Simulation summary

According to MACE-MPA-0 (machine-learned potential), NiGe2 (nickel digermanide) (Cmce) has a volume of 15.4 Å³ per atom. According to PBEsol, YSi2 (P6/mmm) has a volume of 18.6 Å³ per atom. Measurements on it find a volume of 17.71 Å³/atom (diffraction). At the PBEsol level, IrNiSi (P4/nmm) shows a volume of 12.2 Å³ per atom. At the HSE06 level, NiSn4 (P3121) shows a volume of 22.7 Å³ per atom. At the r2SCAN level, MgTe (magnesium telluride) (Fm-3m) shows a volume of 26.2 Å³ per atom. Experiment gives MgTe (P63mc) a volume of 32.42 Å³/atom (diffraction). At the r2SCAN+D3(BJ) level, C13H16Ru (P212121) (4 GPa) (remark: doubtful: the cell isn't fully relaxed) shows a volume of 7.1 Å³ per atom. Measurements on C13H16Ru (P212121) at ambient pressure find a volume of 8.90 Å³/atom (150 K, diffraction). At the MACE-MPA-0 (machine-learned potential) level, Ga2AlN3 (Cm) (Cm order with 50% unlike pairs) shows a volume of 11.4 Å³ per atom. At the SOGGA11 level, Cd3Hg2Se4Te (Imm2) (-1% isotropic strain within the (100) plane) shows a volume of 32.9 Å³ per atom. At the SevenNet-0 (machine-learned potential) level, Ag4S6SeTeTl4 (P1) (uniaxial strain ∥ [001]: +3.6%) shows a volume of 28.0 Å³ per atom. At the r2SCAN+rVV10+SOC level, Bi2C15O15W3 (P-1) (1.5 GPa) (remark: doubtful: the cell isn't fully relaxed) shows a volume of 15.2 Å³ per atom. In experiments on Bi2C15O15W3 (P-1) at ambient pressure, the volume is 17.61 Å³/atom (diffraction). According to r2SCAN, SrCaSiO4 (calcium strontium orthosilicate) (Cmcm) has a volume of 11.4 Å³ per atom. Measurements on SrCaSiO4 (Pna21) find a volume of 13.21 Å³/atom (diffraction). According to SCAN, CaS2Sc (R-3m) has a volume of 20.0 Å³ per atom.